Task: estimate the HSE06 result for a (100)-oriented surface of orthorhombic Sb$_{4}$Se$_{3}$Te$_{3}$ (Immm, #71) (8.5 Å film) (remark: doubtful: it includes the strain energy of another functional's geometry).
Answer: E$_{surf}$ 0.18 J/m2

Q: What does r2SCAN give for VNbMo2O10 (P4mm)?
A: The lattice parameter a is 6.857 angstrom and the unit-cell edge length c is 4.068 angstrom.

Task: estimate the HSE06 result for Hg replacing Cd in a sheet of cadmium diiodide (1 in 16).
Answer: calculated widest band gap in the vicinity of the Fermi level 2.863 eV and calculated E$_{gap}$ (HOMO-LUMO) 2.863 eV

Task: estimate the r2SCAN+rVV10 result for HfTaS2Se2 (No. 8) (remark: doubtful: it includes the strain energy of another functional's geometry).
Answer: formation energy per atom -1.36 eV per atom

Task: estimate the r2SCAN+rVV10 result for a (001)-oriented surface of tetragonal NiPt$_{2}$ (I4$_{1}$/amd, #141) (22.8 Å film).
Answer: E$_{surf}$ 2.79 J/m2

Task: estimate the PBEsol result for a (100)-oriented surface of tetragonal SnPdRh$_{2}$ (I4/mmm, #139) (8.1 Å film).
Answer: work function Φ 4.84 eV

Task: estimate the SCAN+rVV10 result for Fe replacing S (site 1 of 3) in monoclinic zirconium trisulphide (P2$_{1}$/m, #11) (8.33% Fe).
Answer: net spin magnetization integrated over the cell 2 Bohr magnetons and largest local spin magnetic moment μ$_{spin}$ 2.516 Bohr magnetons

Task: estimate the r2SCAN result for the neutral Cu interstitial in cubic barium hexafluorostannate (Fm$\bar{3}$m, #225) (32-atom cell).
Answer: net spin magnetization integrated over the cell 1 Bohr magnetons and largest local spin magnetic moment μ$_{spin}$ 0.313 Bohr magnetons

Q: What does r2SCAN give for Ga replacing Sn in monoclinic ZnSnMg$_{2}$O$_{4}$ (Pm, #6) (1 in 4)?
A: The calculated widest band gap in the vicinity of the Fermi level is 1.600 eV and the calculated E$_{gap}$ (HOMO-LUMO) is 0.000 eV.

Task: estimate the HSE06 result for a neutral Au vacancy (8-fold site) in monoclinic GaAu$_{5}$Sc$_{6}$ (C2/m, #12) (36-atom cell).
Answer: DOS within ~0.4 eV of E$_{F}$ 0.462 states/eV per atom

Task: estimate the PBEsol result for monoclinic FeMnV$_{6}$Zr (Cm, #8).
Answer: calculated E$_{g}$ 0.00 eV

Experiment gives SrSnO3 (Pnma) a volume of 13.07 Å³/atom (diffraction).
Task: estimate the MACE-MPA-0+D3(BJ) (machine-learned potential) result for cubic SrSnO3 (Pm-3m).
Answer: volume per atom 13.6 Å3/atom

Q: What does HSE06 give for tetragonal SnPtRuSc (I$\bar{4}$m2, #119) (remark: doubtful: it includes the strain energy of another functional's geometry)?
A: The formation energy per atom is -0.90 eV per atom.

Task: estimate the r2SCAN result for Sb replacing Si (5-fold site) in monoclinic Ni$_{2}$ZrSi$_{3}$ (C2/m, #12) (1 in 24).
Answer: substitution energy 1.35 eV

Task: estimate the optB88-vdW result for S substituting for As in La2PdZnAs2O2 (P-4m2) (1 in 8).
Answer: DOS within ~0.4 eV of E$_{F}$ 0.314 states/eV per atom

Task: estimate the HSE06 result for Au replacing Cu in hexagonal Cu$_{2}$Ni$_{3}$Y (P6/mmm, #191) (1 in 12).
Answer: substitution energy -0.19 eV